Simulation summary

| Formula | Symmetry | System | Method | Cell volume per atom [Å³ per atom] | expt. |
|---|---|---|---|---|---|
| zinc-blende InP | F-43m | +1.5% uniaxial strain along [110] | DFT-LDA | 24.7 | unstrained InP (F-43m): volume = 25.27 Å³/atom (diffraction) |